Simulation summary

NaBiZr2O6 in Imm2 was studied in DFT (r2SCAN), where its V/N equals 13 A^3/atom. Within DFT (r2SCAN), Ga2AlInAs3Sb in Cm (ε_biax = +1% in the (100) plane) (remark: without LO-TO splitting) is found to have an ω_max(Γ) of 345 1/cm. Within vdW-DF, HfReS2Te2 in P3m1 is found to have an enthalpy of formation of -0.6 eV/atom. TaRuNiCu in Pmmm was studied in DFT (PBEsol), where its DOS within ~0.2 eV of EF equals 0.242 states/eV per atom, its VRH shear modulus G equals 110.8 GPa, its polycrystalline Young's modulus (Hill) equals 289.0 GPa, its isotropically averaged Drude plasma energy equals 2.881 eV, its orientationally averaged ρλ figure of merit equals 32.19 10⁻¹⁶ Ω m² and its Hill-averaged Poisson ratio equals 0.304. wurtzite zinc selenide in P63mc (4 GPa) was studied in PBE0, where its computed electronic band gap equals 3.2 eV. Measurements on ZnSe (wurtzite, P63mc) at ambient pressure find a band gap of 2.8 eV (300 K, direct). Within N12, IrNi in P4/mmm is found to have a basal-plane ρλ of 4.704 10⁻¹⁶ Ω m² and a (ρλ)_c of 5.315 10⁻¹⁶ Ω m². B2 YZn in Pm-3m (at 0.5 GPa) was studied in DFT (r2SCAN), where its V/N equals 22 A^3/atom. Experimentally, YZn (Pm-3m) at ambient pressure has a volume of 22.56 Å³/atom (diffraction). Within DFT (r2SCAN), MoRh in P2/m (constrained to the NbRh lattice) is found to have a computed electronic band gap of 0.0 eV. As measured, unstrained MoRh (phase not stated) has a band gap of 0 eV (a metal, no gap). ordered Zr0.75Ti0.25 in Pm-3m was studied in PET-OMAD-S (machine-learned potential), where its maximum phonon frequency at Γ (simulation cell) equals 154.0 1/cm and its mixing enthalpy (reference states: Zr and Ti, both in space group Fm-3m) equals 28.31 meV per atom. Within DFT (r2SCAN), aluminum arsenate in Cmmm is found to have a lowest ω_opt(Γ) (< 0 if imaginary) of 181.3 1/cm, a ⟨ε∞⟩ of 3.702 and a long-wavelength index of refraction (isotropic average) of 1.924. Measurements on AlAsO4 (trigonal, P3121) find a refractive index of 1.596 (at 589.6 nm). Within r2SCAN0, BeCN2 in I-42d is found to have a computed electronic band gap of 6.8 eV. Within DD-r2SCANH, LiBiS2 in R-3m (+1.5% biaxial strain in the (0001) plane, other dimensions held) is found to have a computed minimum direct energy gap of 2.165 eV. Within rev-vdW-DF2+U, Be3Hg2ZnTe6 in P3m1 (remark: doubtful: the gap is so narrow that the bands may be inverted) is found to have a reciprocal of the direction-averaged inverse hole effective mass of 0.149 m0. scheelite-type barium tungstate in I41/a (4.5 GPa) was studied in DFT (PBEsol), where its lowest ω_opt(Γ) (< 0 if imaginary) equals 54.08 1/cm, its ⟨ε∞⟩ equals 3.736, its long-wavelength index of refraction (isotropic average) equals 1.933 and its linear birefringence (e-ray index minus o-ray index) equals 0.007. In the lab, BaWO4 (tetragonal, I41/a) at ambient pressure shows a refractive index of 1.84 (at 1064 nm). Within r2SCAN+rVV10+SOC, ordered Mg0.75Cd0.25 in Pm-3m (remark: doubtful) is found to have a mean Fermi velocity ⟨vF⟩ of 10.60 10⁵ m/s. CaMg2Sb2 in P-3m1 (ε_biax = +1% in the (0001) plane) was studied in DFT-LDA, where its computed minimum direct energy gap equals 1.203 eV. TiIrRhIn in I-4m2 (ε_biax = -1% in the (001) plane) was studied in DFT (PBEsol), where its V/N equals 15 A^3/atom. ordered Sc0.5Al0.5N in P-4m2 (8 GPa) was studied in PET-MAD-S 1.6 (machine-learned potential), where its orientation-averaged phonon thermal conductivity at 300 K equals 95.04 W/(m·K), its phonon thermal conductivity κph in the plane normal to c at 300 K equals 109.3 W/(m·K), its phonon thermal conductivity along the c-axis at 300 K equals 66.53 W/(m·K) and its average lattice thermal conductivity of the isotopically pure crystal at 300 K equals 95.11 W/(m·K). CsCu4P3 in R-3m was studied in hybrid DFT (HSE06), where its enthalpy of formation equals 0.0 eV/atom. LiSbO2 in C2/c was studied in DFT (PBEsol), where its enthalpy of formation equals -1.6 eV/atom. Within DFT (PBEsol), BaCu2GeS3Se in P1 (remark: without LO-TO splitting) is found to have an ω_max(Γ) of 380 1/cm. Within hybrid DFT (HSE06), CaMgAl in P-62m is found to have a computed electronic band gap of 0.0 eV. Within hybrid DFT (HSE06), IrN2 in P21/c (-2.4% uniaxial strain along [010]) is found to have a V/N of 9 A^3/atom. Within DFT (PBEsol), CaTlSbBr2Cl4 in C2 is found to have an enthalpy of formation of -1.4 eV/atom.